DFT results

PET-OMat-S (machine-learned potential) run on Co2Ni2AlSn [Pmc2_1] finished: V/N = 12.7 Å^3/atom
LDA run on Cs2LiNF6 [Fm-3m] (remark: doubtful) finished: reciprocal of the direction-averaged inverse hole effective mass = 4.299 m_e
rSCAN run on ZrNbVN3 [Imm2], (001) in-plane biaxial strain of -2.4%, no out-of-plane cell relaxation finished: density of states within about 0.2 eV of the Fermi energy = 0.391 states/eV per atom, spin polarisation near the Fermi level = 21.48 %, largest on-site spin moment = 1.646 μ_B
PBEsol run on Cd3HgTe4 [Fmm2], +1.5% uniaxial strain along [110] (remark: doubtful: it relaxed to a cell whose proportions differ from the given one's by over 8%) finished: reciprocal of the direction-averaged inverse hole effective mass = 0.065 m_e, strain energy = 0.866 meV atom⁻¹, longitudinal stress in uniaxial tension (+) or compression (−) = 0.584 GPa
r²SCAN+rVV10 run on PtSeTe [C2/m] finished: density of states within about 0.2 eV of the Fermi energy = 0.329 states/eV per atom, G_H = 31.33 GPa, polycrystalline Young's modulus (Hill) = 77.94 GPa, Poisson's ratio (Hill) = 0.244, longitudinal sound speed in the polycrystalline material = 3.113 km s⁻¹, S-wave velocity of the polycrystalline material = 1.812 km s⁻¹
MACE-MPA-0+D3(BJ) (machine-learned potential) run on C20H12F2N4O4 [C2/c], +1.5% biaxial strain in the (100) plane (remark: doubtful: it relaxed to a cell whose proportions differ from the given one's by over 8%) finished: strain energy = 0.313 meV atom⁻¹, mean in-plane stress σ_∥ (positive = tensile) = 0.264 GPa
r2SCAN run on Mg2Pb2SSe3 [P3m1] finished: average electron effective mass = 0.67 m_e
PET-OMat-S (machine-learned potential) run on BaAgNiAl5 [Imm2] finished: lowest optical phonon frequency at Γ (imaginary shown as negative) = 75.33 1/cm
r2SCAN run on D1a WNi4 finished: density of states within about 0.2 eV of the Fermi energy = 0.876 states/eV per atom
PBEsol run on Cu2ZnSnSe2Te2 [P1], P1 order with 50% unlike pairs finished: V/N = 25.3 Å^3/atom
PET-OMat-S (machine-learned potential) run on Ba2Pt3CuSn4 [P-4m2] finished: V/N = 24.8 Å^3/atom
PBEsol run on BaCo2Si [Pmmn] finished: V/N = 19.5 Å^3/atom
r2SCAN run on Ag2BiGaS4 [I-42m] (remark: doubtful: the cell is unstable against strain in DFT) finished: second-order elastic constant C11 = 73.39 GPa, second-order elastic constant C12 = 62.36 GPa, second-order elastic constant C13 = 50.87 GPa, second-order elastic constant C33 = 62.33 GPa, second-order elastic constant C44 = 10.91 GPa
HSEsol run on Ta2SnS4Se2 [P3m1] finished: calculated energy band gap = 0.00 eV
r2SCAN run on CsAuSe2 [P4/mbm], 2 GPa finished: average electron effective mass = 0.53 m_e
HSE06 run on Y3Ru2In [P4/mmm], +1% uniaxial strain along [100] finished: V/N = 21.9 Å^3/atom
r2SCAN run on Cr3Zn3O8 [R-3m] finished: net spin moment = 0.57 μB per atom
r2SCAN run on RePd2Co [I4/mmm] finished: V/N = 13.4 Å^3/atom
GAM run on TiWCo3 [Cc] (remark: doubtful: it includes the strain energy of another functional's geometry) finished: enthalpy of formation = 0.20 eV per atom
LDA run on InGaAl5P7 [R3m] (remark: doubtful: it includes the strain energy of another functional's geometry) finished: enthalpy of formation = -0.51 eV per atom
HSE06 run on U2NiAgSn2 [P-6m2] finished: calculated energy band gap = 0.00 eV
RPA@r²SCAN run on CuPt-ordered InAs0.5Sb0.5 [R3m] finished: enthalpy of formation = -0.21 eV per atom
r2SCAN run on wolframite-type NiMoO4, 10 GPa finished: calculated energy band gap = 1.05 eV [experimental value: NiMoO4 (P2/c) at ambient pressure: band gap 1.7 eV (polycrystal, 295 K, optical reflectance edge)]
vdW-DF-C09 run on Sr3MgFe2O9 [P-3m1], -4.5% biaxial strain in the (0001) plane finished: calculated E_g^dir = 0.564 eV
mBJ run on CaSnTeO6 [P312], ε_[1-100] = +3%, uniaxial finished: calculated energy band gap = 4.70 eV
vdW-DF2 run on Zr5CrN6 [C2/m] (remark: not the ground state) finished: net spin moment = 0.20 μB per atom
r²SCAN+rVV10 run on NiPt3O8 [P-3m1], (0001) biaxial strain, ε = +0.75% finished: reciprocal of the direction-averaged inverse hole effective mass = 2.385 m_e, strain energy = 1.595 meV atom⁻¹, mean in-plane stress σ_∥ (positive = tensile) = 3.218 GPa
HSE06 run on ZrSnPtTe6 [Cm] finished: calculated energy band gap = 0.59 eV
PET-OMat-S (machine-learned potential) run on ZrScTi2V2Ru2 [P-4m2] finished: enthalpy of formation = -0.23 eV per atom
PBEsol run on W6Cu7 [R-3m] finished: bulk modulus K = 262 GPa
PBEsol run on FeIr2 [C2/m], spiral order, spins rotating in 120° steps finished: net spin moment = 0.00 μB per atom
r²SCAN+D3(BJ)-ATM run on double perovskite LiLa2TaO6, 6 GPa finished: V/N = 12.2 Å^3/atom